{"compound": "tetragonal ordered AlAs0.5Sb0.5", "space_group": "P-4m2", "system": "(001) biaxial strain, ε = +3%", "method": "SevenNet-l3i5 (machine-learned potential)", "volume [Å³ per atom]": 27.9}
{"compound": "wurtzite ZnO", "space_group": "P63mc", "system": "+1.5% shear strain between [11-20] and [0001]", "method": "LDA", "remark": "without LO-TO splitting", "maximum zone-center phonon frequency (no LO-TO splitting) [cm^-1]": 555, "expt.": "ZnO (P63mc): highest zone-centre phonon 552 cm⁻¹ (the silent B1 mode, at 10 K, by inelastic neutron scattering, on a single crystal)"}
{"compound": "cubic MgCu3O4", "space_group": "P-43m", "method": "PBEsol", "average DOS within approximately ±0.2 eV of the Fermi level [states/eV per atom]": 0.918, "spin polarization near E_F [%]": -25.63, "maximum local spin moment [μB]": 0.465}
{"compound": "β-quartz silicon dioxide", "system": "ε = +3% along [0001], all other strain components zero", "method": "HSE06@PBE", "calculated smallest valence-to-conduction band gap at the same k-point [eV]": 7.508, "expt.": "unstrained SiO2 (P42/mnm): optical gap 8.75 eV (single crystal, 290 K, optical absorption threshold)"}
{"compound": "cubic TiCo", "space_group": "Pm-3m", "system": "(001) biaxial strain, ε = +1.5%", "method": "vdW-DF-cx", "remark": "doubtful", "volume [Å³ per atom]": 12.8}
{"compound": "hexagonal Pb6SSe4Te", "space_group": "P-6m2", "method": "PBE", "minimum optical phonon frequency ω_min at the Γ point (imaginary modes negative) [cm^-1]": 16.92}
{"compound": "Heusler Co2MnSi", "method": "PBEsol", "volume [Å³ per atom]": 10.7, "expt.": "volume 11.09 Å³/atom (diffraction)"}
{"compound": "monoclinic TaNbO5", "space_group": "P2/m", "system": "(001) biaxial strain, ε = +2.25%", "method": "PBEsol", "remark": "doubtful", "orientationally averaged effective hole mass (harmonic average) [m0]": 5.309}
{"compound": "tetragonal ordered Cs0.5Na0.5Au", "space_group": "P4/mmm", "method": "PBE", "calculated band gap E_g [eV]": 0.00}
{"compound": "rhombohedral K3NaCrCl6", "space_group": "R-3m", "system": "pressurized to 2 GPa", "method": "LAK", "magnetic moment per atom [μB/atom]": 0.36}
{"compound": "orthorhombic ordered Ge0.5Si0.5O2", "space_group": "Cmmm", "system": "+1.5% [100] uniaxial strain", "method": "MACE-MPA-0 (machine-learned potential)", "energy difference ΔE with respect to the unstrained lattice [meV atom⁻¹]": 2.689, "uniaxial stress (tension positive) [GPa]": 6.391}
{"compound": "Ba3GeTe4", "space_group": "Pm-3m", "method": "PBEsol", "minimum optical phonon frequency ω_min at the Γ point (imaginary modes negative) [cm^-1]": -132.6}